DFT results

crystal & space group & system & method & remark & result & lab value \\
\hline
ferrous oxide & No. 216 & in the FeN lattice & PBEsol & - & N(E) within ~0.2 eV of E_F 0.976 states/eV per atom; mean magnitude of the group velocity on the Fermi surface 2.794 10⁵ m/s; maximum spin magnetic moment on a single atom 0.000 μ_B & FeO (Fm-3m): ordered moment 4.03 μB (for Fe, for the composition Fe₀.₉₉O, at 8 K, by neutron diffraction, on a powder) \\
TaNbW2C4 & No. 10 & - & PBEsol & - & N(E) within ~0.2 eV of E_F 0.401 states/eV per atom & - \\
LiHfZr2 & No. 25 & +0.75% strain applied along the [001] axis & PW91 & - & N(E) within ~0.2 eV of E_F 1.226 states/eV per atom; mean magnitude of the group velocity on the Fermi surface 2.483 10⁵ m/s & - \\
chromium(II) selenide & No. 194 & - & PBEsol & not the ground state & N(E) within ~0.2 eV of E_F 0.730 states/eV per atom; mean magnitude of the group velocity on the Fermi surface 3.366 10⁵ m/s; spin polarisation in the vicinity of the Fermi level 43.89 %; maximum spin magnetic moment on a single atom 3.082 μ_B & ordered moment 2.9 μB (powder, for Cr, in the basal plane, neutron diffraction) \\
platinum monogermanide & No. 216 & P = 4 GPa & r2SCAN & - & N(E) within ~0.2 eV of E_F 0.398 states/eV per atom; mean magnitude of the group velocity on the Fermi surface 10.02 10⁵ m/s; C11 130.5 GPa; C12 135.6 GPa; C44 -7.46 GPa & - \\
niobium phosphide & No. 187 & - & PBEsol & - & N(E) within ~0.2 eV of E_F 0.254 states/eV per atom & - \\
niobium(IV) carbide & No. 194 & in the NbN lattice & PBE & - & N(E) within ~0.2 eV of E_F 0.548 states/eV per atom; mean magnitude of the group velocity on the Fermi surface 4.288 10⁵ m/s; Drude plasma energy ħω_p averaged over directions 5.602 eV; ħω_p,ab 4.980 eV; ω_p ∥ c 6.674 eV; ρ × λ (directional average) 7.716 10⁻¹⁶ Ω m² & - \\
CoNi2Pd2 & No. 160 & - & AM05 & - & N(E) within ~0.2 eV of E_F 1.361 states/eV per atom; spin polarisation in the vicinity of the Fermi level -72.12 %; maximum spin magnetic moment on a single atom 1.823 μ_B & - \\
V4CN3 & P3m1 & - & rSCAN & - & N(E) within ~0.2 eV of E_F 0.699 states/eV per atom & - \\
titanium diselenide & No. 137 & P = 2 GPa & LDA & doubtful & N(E) within ~0.2 eV of E_F 0.286 states/eV per atom & - \\
ScZrIr4 & No. 216 & - & PBEsol & - & N(E) within ~0.2 eV of E_F 0.683 states/eV per atom & - \\
CuSn2ZnO4 & No. 99 & P = 6 GPa & r2SCAN & - & N(E) within ~0.2 eV of E_F 0.199 states/eV per atom & - \\
Ni2Au2CdGe & No. 187 & - & r2SCAN & - & N(E) within ~0.2 eV of E_F 0.574 states/eV per atom & - \\
KSbO2S & P4mm & - & PBE & doubtful & N(E) within ~0.2 eV of E_F 0.299 states/eV per atom & - \\
epsilon-Fe2N-type tungsten semicarbide & - & +2.4% equibiaxial strain in (10-10) & PBEsol & - & N(E) within ~0.2 eV of E_F 0.606 states/eV per atom; ΔE vs. the undeformed cell 27.03 meV/atom; direction-averaged in-plane stress σ_ip (positive for tension) 13.98 GPa & - \\
Ti2CS & P63/mmc & - & PBE & - & N(E) within ~0.2 eV of E_F 0.269 states/eV per atom & - \\
cupric sulfide & No. 131 & +3% (001) biaxial strain, out-of-plane dimension fixed & revPBE & - & N(E) within ~0.2 eV of E_F 0.442 states/eV per atom; mean magnitude of the group velocity on the Fermi surface 5.617 10⁵ m/s; ΔE vs. the undeformed cell 13.24 meV/atom; direction-averaged in-plane stress σ_ip (positive for tension) 3.417 GPa & - \\
RuZr2N3 & No. 164 & in the TiZr2N3 lattice & PBEsol & - & N(E) within ~0.2 eV of E_F 0.366 states/eV per atom & - \\
SbPbO2 & No. 194 & - & LDA & - & N(E) within ~0.2 eV of E_F 0.321 states/eV per atom & - \\
SnCd2Se2Te & No. 156 & - & PW91 & - & N(E) within ~0.2 eV of E_F 0.142 states/eV per atom & - \\
Fe2Pt3PdNi2 & No. 25 & - & PBEsol & - & N(E) within ~0.2 eV of E_F 0.919 states/eV per atom; spin polarisation in the vicinity of the Fermi level -52.55 %; maximum spin magnetic moment on a single atom 3.096 μ_B & - \\
cubic perovskite BaCrO3 & No. 221 & - & LDA & not the ground state & N(E) within ~0.2 eV of E_F 0.785 states/eV per atom; spin polarisation in the vicinity of the Fermi level 79.98 %; maximum spin magnetic moment on a single atom 1.539 μ_B; modulus of rigidity (Hill average) 108.9 GPa; Young's modulus E in the Hill approximation 273.0 GPa; C11 271.8 GPa & - \\
CoGe & Pm-3m & - & r2SCAN+rVV10 & - & N(E) within ~0.2 eV of E_F 0.245 states/eV per atom; mean magnitude of the group velocity on the Fermi surface 7.830 10⁵ m/s; spin polarisation in the vicinity of the Fermi level 31.59 %; maximum spin magnetic moment on a single atom 0.975 μ_B & - \\
TiNbO4 & No. 65 & - & PBE & - & N(E) within ~0.2 eV of E_F 0.601 states/eV per atom; energy per atom referenced to the Pmn21 structure 1.19 meV/atom & - \\
Sn2GeSi & No. 8 & - & PBE+D3 & - & N(E) within ~0.2 eV of E_F 0.384 states/eV per atom; mean magnitude of the group velocity on the Fermi surface 9.021 10⁵ m/s & - \\
SnSiMoO6 & No. 146 & - & rev-vdW-DF2 & - & N(E) within ~0.2 eV of E_F 0.357 states/eV per atom; spin polarisation in the vicinity of the Fermi level 100 %; maximum spin magnetic moment on a single atom 1.632 μ_B & - \\
In2Cd & No. 139 & in the Hg2Cd lattice & PBE+D4 & - & N(E) within ~0.2 eV of E_F 0.435 states/eV per atom & - \\
Ti2Ta2Ru5Al & No. 38 & +2% strain along [001], no Poisson relaxation & PBEsol & doubtful & N(E) within ~0.2 eV of E_F 0.363 states/eV per atom & - \\
Ni6AlBi & No. 25 & - & BLYP & doubtful & N(E) within ~0.2 eV of E_F 0.742 states/eV per atom & - \\
A15 V3Ge & - & +3% strain along [111], no Poisson relaxation & r2SCAN & - & N(E) within ~0.2 eV of E_F 1.368 states/eV per atom; uniaxial tensile stress (negative in compression) 7.619 GPa & - \\
TaMoN2 & No. 187 & - & PBEsol & - & N(E) within ~0.2 eV of E_F 0.443 states/eV per atom; mean magnitude of the group velocity on the Fermi surface 4.904 10⁵ m/s; modulus of rigidity (Hill average) 199.1 GPa; Young's modulus E in the Hill approximation 505.4 GPa; C11 637.3 GPa; C12 191.0 GPa & - \\
dinickel silicide & No. 225 & - & r2SCAN & - & N(E) within ~0.2 eV of E_F 0.628 states/eV per atom; mean magnitude of the group velocity on the Fermi surface 4.638 10⁵ m/s & - \\